Computed values

At the PBE level, TaIrCoAl (P4mm) shows a formation energy of -0.6 eV per atom.
According to PET-OMat-S (machine-learned potential), HfTiGe2 (Pmma) has a formation energy of -0.5 eV per atom.
According to PBEsol, ZrTiH2 (Pm) (remark: doubtful: it includes the strain energy of another functional's geometry) has a formation energy of -0.4 eV per atom.
According to PBE, MoCrAlC (P6_3mc) (remark: doubtful: it includes the strain energy of another functional's geometry) has a formation energy of -0.2 eV per atom.
At the PBEsol level, gamma-Ge3N4 (remark: doubtful: it includes the strain energy of another functional's geometry) shows a formation energy of -0.1 eV per atom. In the lab, Ge3N4 (phase not stated) shows a formation enthalpy of -61.9 kJ/mol (298 K).
According to r2SCAN, ZrGeSi2O8 (Imm2) has a formation energy of -2.7 eV per atom.
At the PBE+U level, ErEu2Si4 (Cmcm) shows a formation energy of -0.4 eV per atom.
According to PET-OMAD-S+D3(BJ) (machine-learned potential), CuGaCl4 (P2/m) has a formation energy of -0.9 eV per atom.
At the PET-OMat-S (machine-learned potential) level, VMo3N4 (P-3m1) shows a formation energy of -0.7 eV per atom.
At the PBEsol level, Pb4SSe3 (P-6m2) shows a formation energy of -0.4 eV per atom.
According to PBEsol, MgCdZn2O4 (Pm) has a formation energy of -1.7 eV per atom.
At the r2SCAN level, TiSnS3Se (P3m1) (remark: doubtful: it includes the strain energy of another functional's geometry) shows a formation energy of -0.9 eV per atom.
According to PBE, WO2 (P21/c) has a formation energy of -1.6 eV per atom. Measurements on WO2 (P21/c) find a formation enthalpy of -570 kJ/mol, or -1.97 eV/atom (298 K).
At the MACE-MPA-0 (machine-learned potential) level, ScNbNi2 (Pm) shows a formation energy of -0.3 eV per atom.
According to PBEsol, PtHg4 (Im-3m) has a formation energy of -0.1 eV per atom. Experimentally, it has a formation enthalpy of -82 kJ/mol (quoted).
According to MACE-MPA-0 (machine-learned potential), LaNiZn2 (Cmmm) has a formation energy of -0.4 eV per atom.
At the MACE-MPA-0 (machine-learned potential) level, SnGe2SiO8 (Pmmm) shows a formation energy of -2.0 eV per atom.
At the r2SCAN level, Fe2PtNi (Pmmm) (remark: doubtful: it includes the strain energy of another functional's geometry) shows a formation energy of -0.2 eV per atom.
At the PBE+rVV10L level, Ge3Si2C (Cm) (remark: doubtful: it includes the strain energy of another functional's geometry) shows a formation energy of 0.4 eV per atom.
At the PBE level, ordered CoSi0.25Ge0.75 (R3) shows a formation energy of -0.3 eV per atom.
According to PBE, SrFCl (P4/nmm) has a formation energy of -3.3 eV per atom.
At the r2SCAN level, Rb2ThF6 (P-62m) shows a formation energy of -3.9 eV per atom.
According to vdW-DF-cx, NbWSe4 (P-6m2) has a formation energy of -0.7 eV per atom.
According to PBE, Hf2SnGeO8 (Immm) (remark: doubtful: it includes the strain energy of another functional's geometry) has a formation energy of -2.5 eV per atom.